Simulation summary

Crystal, Symmetry, Case, measured, Functional, Remark, Net moment [μB/atom]
FeNiH4, #65, -, -, HSEsol, -, 0.4
V3MoO6, #146, -, -, SCAN, -, 0.6
NiAs-type chromium monotelluride, #194, "(11-20) in-plane biaxial strain of +2.4%, no out-of-plane cell relaxation", unstrained CrTe (P63/mmc): saturation moment per atom = 1.2 μB, LDA, -, 1.9
PbO-type iron telluride, -, -, -, LDA, -, 0.7
FeB-type MnB, Pnma, "+2% uniaxial strain along [100], other dimensions held", unstrained MnB (Pnma): saturation moment per atom = 0.96 μB (extrapolated to 0 K), GGA-PBE, -, 0.9
manganese(II) oxide, #166, -3% biaxial strain parallel to (0001), -, GGA-PBE, -, 0.0
Ba2FeInF9, #4, -, -, PBE+U, -, 0.3
CoCu2, #164, -, -, r²SCAN, -, 0.6
MoV3O8, C2/m, -, -, GGA-PBEsol, -, 0.3
GdPd3B, #221, -, -, GGA-PBEsol, -, 1.4
FeCo3Ni8O16, R3m, -, -, r²SCAN, -, 0.2
vanadium(II) chloride, #12, -, -, PBE+D2, -, 0.0
CaFe2PAs, #156, under 4 GPa pressure, -, GGA-PBEsol, -, 0.0
EuGeN2, P3m1, -, -, GGA-PBEsol, -, 1.7
RbFeTe2, #15, -, -, r²SCAN, -, 0.0
TiFeCoNi, #99, in the unit cell of TiFeCoPt, -, WC, -, 0.9
LaCoPtSi2, I-4m2, -, -, GGA-PBEsol, -, 0.2
NbVMo2S8, P-6m2, -, -, LDA, -, 0.0
HfNbV2O8, P2, spins alternating (001) planes, -, GGA-PBE, -, 0.0
Eu6Zn15Al8Si, Fm-3m, -, -, PBE+U, -, 0.0
Lu2CoSn4, #63, -, -, GGA-PBE, -, 0.0
Hf2WVO8, #65, -, -, GGA-PBEsol, -, 0.2
Sr2RuSnO6, #127, -, -, LDA, -, 0.1
Li2CoTi3O8, R-3m, -, -, PBE+U, -, 0.0
Co2PtNi, #123, -, -, r²SCAN, -, 1.3
FeCoPtNi, #47, -, "Fe0.25Co0.25Ni0.25Pt0.25 (alloy, Fm-3m): saturation moment per atom = 1.464 μB (magnetization isotherm at 50 K)", GGA-PBEsol, -, 1.4
calcite-type vanadium borate, -, "(0001) in-plane biaxial strain of +1%, no out-of-plane cell relaxation", unstrained VBO3 (R-3c): net moment = 0.362 μB/atom (from static magnetisation), SCAN, -, 0.4
CdFeZnF6, #9, -, -, r²SCAN, -, 0.4
FeNi, R-3m, -, "Fe0.5Ni0.5 (alloy, Fm-3m): saturation moment per atom = 1.65 μB (magnetisation)", LDA, -, 1.4
Mo3ReS8, #187, -, -, LDA (VWN), -, 0.0
CoFe, #166, +0.75% [0001] uniaxial strain, "unstrained CoFe (CsCl type (B2), Pm-3m): saturation moment per atom = 2.35 μB (atomically ordered)", GGA-PBEsol, -, 2.0
orthorhombic chromium vanadate, -, -, -, GGA-PBE, not the ground state, 0.5